Task: estimate the MACE-MPA-0 (machine-learned potential) result for Mn$_{2}$FeCo (No. 25).
Answer: lowest ω$_{opt}$(Γ) (< 0 if imaginary) 125.8 cm^-1

Task: estimate the PET-MAD-S 1.6 (machine-learned potential) result for a 2D form of GaSBr (ε$_{biax}$ = +0.5% in plane).
Answer: lowest ω$_{opt}$(Γ) (< 0 if imaginary) 43.20 cm^-1

Q: What does DFT-PBEsol give for β-tin nitride?
A: The lowest ω$_{opt}$(Γ) (< 0 if imaginary) is 28.97 cm^-1.

Task: estimate the DFT-PBEsol result for titanium orthosilicate (No. 216).
Answer: lowest ω$_{opt}$(Γ) (< 0 if imaginary) 18.79 cm^-1, ⟨ε$_{∞}$⟩ 2.597, long-wavelength refractive index n$_{∞}$ averaged over polarisation directions 1.612 and Δn (n$_{e}$ − n$_{o}$) 0.000

Q: What does DFT-r2SCAN give for MgZnO$_{2}$ (No. 65) ((001) in-plane biaxial strain of +0.8%)?
A: The lowest ω$_{opt}$(Γ) (< 0 if imaginary) is 75.24 cm^-1.

Q: What does DFT-PBEsol give for corundum-type gallium oxide?
A: The lowest ω$_{opt}$(Γ) (< 0 if imaginary) is 150.7 cm^-1, the ⟨ε$_{∞}$⟩ is 4.373, the long-wavelength refractive index n$_{∞}$ averaged over polarisation directions is 2.091 and the Δn (n$_{e}$ − n$_{o}$) is -0.030.
Experimentally, Ga2O3 (R-3c) has an electronic permittivity of 3.69 (α, corundum). Experimentally, Ga2O3 (R-3c) has a refractive index of 2.01 (film, 269 nm, at 633 nm, spectroscopic ellipsometry).

Q: What does MACE-MPA-0+D3(BJ) (machine-learned potential) give for brucite (MgH$_{2}$O$_{2}$)?
A: The lowest ω$_{opt}$(Γ) (< 0 if imaginary) is 281.8 cm^-1.

Task: estimate the DFT-PBE result for zinc blende ZnS ((001) in-plane biaxial strain of +1.5%).
Answer: lowest ω$_{opt}$(Γ) (< 0 if imaginary) 255.0 cm^-1

Q: What does PET-OMat-S (machine-learned potential) give for FeTeSe (Pmn21) (+0.75% uniaxial strain along [010])?
A: The lowest ω$_{opt}$(Γ) (< 0 if imaginary) is 112.9 cm^-1.

Task: estimate the DFT-r2SCAN result for TaAg (No. 129) (at the lattice parameters of ZrAg).
Answer: lowest ω$_{opt}$(Γ) (< 0 if imaginary) 85.44 cm^-1

Task: estimate the PET-OMat-S (machine-learned potential) result for PtNi$_{3}$Ge$_{4}$ (No. 146).
Answer: lowest ω$_{opt}$(Γ) (< 0 if imaginary) 64.92 cm^-1

Q: What does PET-OMat-S (machine-learned potential) give for TiPdGe$_{2}$ (No. 31)?
A: The lowest ω$_{opt}$(Γ) (< 0 if imaginary) is 35.22 cm^-1.

Q: What does PET-OMAD-S (machine-learned potential) give for W$_{3}$MoO$_{12}$ (No. 75) ((001) in-plane biaxial strain of -3%)?
A: The lowest ω$_{opt}$(Γ) (< 0 if imaginary) is -41.25 cm^-1.

Task: estimate the PET-OMat-S (machine-learned potential) result for NiCdGe$_{8}$ (No. 21).
Answer: lowest ω$_{opt}$(Γ) (< 0 if imaginary) 24.31 cm^-1

Task: estimate the MACE-MPA-0 (machine-learned potential) result for LuSiGeNbO8 (I-4m2).
Answer: lowest ω$_{opt}$(Γ) (< 0 if imaginary) 120.4 cm^-1

Q: What does PET-MAD-S 1.6 (machine-learned potential) give for Cd$_{10}$SSe$_{8}$Te (No. 8)?
A: The lowest ω$_{opt}$(Γ) (< 0 if imaginary) is 29.53 cm^-1.

Q: What does DFT-PBE give for Mg4Sb2O9 (P-3c1)?
A: The lowest ω$_{opt}$(Γ) (< 0 if imaginary) is 86.44 cm^-1.

Q: What does MACE-MPA-0 (machine-learned potential) give for CV$_{2}$ (No. 164) ((0001) in-plane biaxial strain of +1.5%)?
A: The lowest ω$_{opt}$(Γ) (< 0 if imaginary) is 190.7 cm^-1.

Q: What does PET-MAD-S 1.6 (machine-learned potential) give for B2 CoGa (Pm-3m) (-1.6% uniaxial strain along [111])?
A: The lowest ω$_{opt}$(Γ) (< 0 if imaginary) is 239.9 cm^-1.

Q: What does PET-OMat-S (machine-learned potential) give for nickeline (NiAs) (P63/mmc) (-1% biaxial strain in the (10-10) plane)?
A: The lowest ω$_{opt}$(Γ) (< 0 if imaginary) is 120.8 cm^-1.

Q: What does PET-MAD-S 1.6 (machine-learned potential) give for a 2D form of niobium diselenide (ε$_{biax}$ = +1% in plane)?
A: The lowest ω$_{opt}$(Γ) (< 0 if imaginary) is 110.1 cm^-1.

Q: What does PET-MAD-S 1.6 (machine-learned potential) give for In4AsN3 (P-43m) (+0.75% uniaxial strain along [111])?
A: The lowest ω$_{opt}$(Γ) (< 0 if imaginary) is 89.88 cm^-1.

Task: estimate the DFT-PBEsol result for purple gold (AuAl$_{2}$) (-1.5% [001] uniaxial strain).
Answer: lowest ω$_{opt}$(Γ) (< 0 if imaginary) 228.7 cm^-1

Task: estimate the PET-OMAD-S (machine-learned potential) result for ZrCoBi (No. 216) (+1.5% [110] uniaxial strain).
Answer: lowest ω$_{opt}$(Γ) (< 0 if imaginary) 173.6 cm^-1